First-principles data

K₂MgMo₂O₈·2H₂O (P1̄, #2) / r2SCAN meta-GGA / density 3.05 g/cm³ / ΔE vs. competing phases -17 meV atom⁻¹ / cohesive energy 4.74 eV per atom; vs experimental value: density = 3.037 g/cm³ (triclinic, X-ray density, X-ray powder diffraction)
As₂CsMn₂ (I4/mmm, #139) / r2SCAN meta-GGA / V/N 27 Å3/atom
AsMg₄Se₄Tl (R3m, #160) / r²SCAN+rVV10 / ΔE vs. competing phases 78 meV atom⁻¹
arsenic trioxide (P2₁/c, #14) / DFT (PBE) / V/N 19 Å3/atom; vs experimental value: volume = 16.56 Å³/atom (diffraction)